Calculated properties

Compound	Symmetry	Case	expt.	Functional	Remark	Result
NbMgSb	No. 129	-	-	LDA	-	density of states N(E) averaged over approximately EF ± 0.2 eV 0.872 states/eV per atom
Te₃Se₅O₁₈	No. 146	-	-	r²SCAN+D3(BJ)	-	me* 3.29 m_0
AgAlTe₂ (silver aluminum telluride)	No. 122	+0.8% axial strain in the [110] direction	unstrained AgAlTe2 (chalcopyrite, I-42d): band gap 2.27 eV (direct)	PBEsol	-	theoretical smallest valence-to-conduction band gap at the same k-point 1.086 eV
kotulskite (PdTe)	P63/mmc	-0.75% uniaxial strain along [0001]	unstrained PdTe (P63/mmc): volume 21.17 Å³/atom (diffraction)	HSE06	-	average volume per atom 21.3 Å³ per atom
BaAl2O4	P6322	+5.4% shear strain between [1-100] and [0001]	-	r²SCAN+D3(BJ)-ATM	-	energy relative to the unstrained structure 4.593 meV per atom; τ_shear 1.905 GPa
YScGa	P4/nmm	on the lattice of YScSn	-	HSEsol	-	theoretical electronic band gap 0.00 eV
MoN2	P63/mmc	+2.4% uniaxial strain along [1-100], other dimensions held	-	LDA	-	energy relative to the unstrained structure 9.150 meV per atom; uniaxial normal stress (compression negative) 12.85 GPa
NbOClBr2	C2	-2.4% uniaxial strain along [100], other dimensions held	-	rVV10	-	theoretical electronic band gap 1.85 eV
InGaAsSb	No. 156	biaxial ε∥ = +0.75%, (112̄0) plane	-	PBE0+SOC	-	energy relative to the unstrained structure 1.332 meV per atom; average of the two in-plane principal stresses (tension taken as positive) 0.953 GPa
Zr3Mn3Co3Si2Ge	Imm2	-	-	PBEsol	-	aggregate shear-wave velocity VS 3.469 km/s; elastic Debye temperature θD 491.3 K
Hf2Cu3Ga	R-3m	-	-	r²SCAN	-	crystallographic density Dx 11.28 g/cm3; mean nearest-neighbour (NN) spacing 2.665 Å; unit-cell edge length a 5.053 Å; cell length c 12.33 Å; average distance from the Hf site to its 16 nearest neighbors 2.992 Å
K₂RbFrOI₂	No. 107	-	-	PET-MAD-S 1.6 (machine-learned potential)	-	average volume per atom 40.5 Å³ per atom
Al₃Cu₂	No. 164	-	-	PET-OMAD-S (machine-learned potential)	-	E_form -0.17 eV atom⁻¹
LaBaO	No. 129	-	-	r²SCAN	-	density of states N(E) averaged over approximately EF ± 0.2 eV 1.164 states/eV per atom
CaS₃ (calcium trisulfide)	No. 41	-	-	SevenNet-l3i5 (machine-learned potential)	doubtful: it relaxed to a cell whose proportions differ from the given one's by over 8%	elastic Debye temperature θD 268.8 K
PtAu2	I4/mmm	-	-	PBEsol	-	density of states N(E) averaged over approximately EF ± 0.2 eV 0.410 states/eV per atom; Fermi-surface average of vF 8.333 10⁵ m/s; Drude plasma energy ħω_p averaged over directions 7.022 eV; in-plane Drude plasma frequency 7.228 eV; c-axis Drude plasma frequency 6.593 eV; ρ0λ averaged over transport directions 8.746 10⁻¹⁶ Ω m²
Sn₂Cu	No. 140	cell parameters taken from AgSn₂	-	WC	-	density of states N(E) averaged over approximately EF ± 0.2 eV 0.437 states/eV per atom
MoTa₄Ti	No. 12	+0.75% axial strain in the [100] direction	-	HSE06	-	theoretical electronic band gap 0.00 eV
AlGaIn₂Sb₄	No. 6	-	-	HSE06	-	theoretical smallest valence-to-conduction band gap at the same k-point 0.453 eV; directional harmonic mean hole mass ⟨1/mh*⟩⁻¹ 0.092 m_0
Al₂Ga₂N₃Sb	No. 8	-	-	HSE06	-	E_form -0.31 eV atom⁻¹
AlBN₂	No. 115	under 2 GPa pressure	-	LDA	-	theoretical smallest valence-to-conduction band gap at the same k-point 3.081 eV
CsClF₆	No. 148	biaxial ε∥ = +1.6%, (0001) plane	-	r²SCAN+D3(BJ)-ATM	-	average volume per atom 17.4 Å³ per atom
Zn₂CuMg	No. 65	-	-	BEEF-vdW	-	density of states N(E) averaged over approximately EF ± 0.2 eV 0.321 states/eV per atom; Fermi-surface average of vF 11.21 10⁵ m/s
CuLaO₂	No. 194	-	-	WC	-	E_form -2.39 eV atom⁻¹
BeMg₃O₄	No. 8	-	-	PET-OMAD-S (machine-learned potential)	doubtful: the cell and its end members may not have kept one structure	energy of mixing ΔE_mix (reference states: BeO and MgO, both in space group P63mc) 104.4 meV per atom
ordered ZnS₀.₅Se₀.₅	No. 122	biaxial ε∥ = -1%, (110) plane	-	HSE06	-	theoretical electronic band gap 2.78 eV
CuLuO₂	No. 194	-	-	HSE06	-	theoretical electronic band gap 3.94 eV
Ba₂NaKBr₆	No. 146	biaxial ε∥ = -0.75%, (0001) plane	-	r²SCAN	-	unit-cell edge length a 7.994 Å; cell length c 21.32 Å; crystallographic density Dx 3.446 g/cm3; mean nearest-neighbour (NN) spacing 3.068 Å; shortest bond length from Ba to its first coordination sphere 3.187 Å; d_max from Ba to its first coordination shell 3.266 Å
YSeF (yttrium fluoroselenide)	No. 12	-	-	r²SCAN+D3(BJ)-ATM	-	static dielectric constant κ 14.5
BaZn2O3	Immm	-	-	PBEsol	-	incompressibility 126 GPa
Al₂S₂Se	No. 109	-	-	LDA	-	directional harmonic mean hole mass ⟨1/mh*⟩⁻¹ 1.760 m_0; G_VRH 20.45 GPa; modulus of elasticity (Hill average) 50.31 GPa; elastic stiffness constant C11 74.74 GPa; elastic stiffness constant C12 11.61 GPa; elastic stiffness constant C13 14.58 GPa
Ni₅Zr	No. 65	+1.6% strain along [010], no Poisson relaxation	-	HSE06	-	lowest zone-center optical phonon frequency (negative if imaginary) 131.1 1/cm